| Compound | Symmetry | Method | Shear modulus [GPa] | Modulus of elasticity in tension [GPa] | observed |
|---|---|---|---|---|---|
| B2 RuAl | Pm-3m | DFT (r2SCAN) | 117 | 299 | shear modulus 106 GPa (polycrystal, experimental column of Table 8), Young's modulus 271 GPa (polycrystal, experimental column of Table 8) |
| Be2GaSi2N5 | Cc | DFT (r2SCAN) | 164 | 396 | - |
| Na6Pt2O | Fm-3m | DFT (r2SCAN) | 13 | 33 | - |
| SmUN2 | R-3m | DFT (r2SCAN) | 101 | 253 | - |
| Dy5Ga3O12 | Ia-3d | DFT (r2SCAN) | 67 | 175 | - |
| KMn2(PO4)3 | P2_13 | r²SCAN+U | 75 | 185 | - |
| Ag4ZrSnS6 | P3 | DFT (r2SCAN) | 19 | 52 | - |
| Li4Mg2HfZr3N8 | R-3m | DFT (r2SCAN) | 127 | 303 | - |
| WMo2O6 | P4_2/mnm | r²SCAN+U+rVV10 | 75 | 203 | - |
| monazite-type lanthanum arsenate | P2_1/c | DFT (r2SCAN) | 47 | 123 | - |
| PrCuAl3 | I4mm | DFT (r2SCAN) | 59 | 145 | - |
| Mn8Ge | I4/mmm | DFT (r2SCAN) | 51 | 126 | - |
| MgNi2Ga | Fm-3m | DFT (r2SCAN) | 46 | 124 | - |
| Sc6Rh8Pb3 | P3m1 | DFT (r2SCAN) | 63 | 164 | - |
| Ni5CuP4 | I-4m2 | DFT (r2SCAN) | 46 | 125 | - |
| BaHf2N3 | Cmcm | DFT (r2SCAN) | 51 | 135 | - |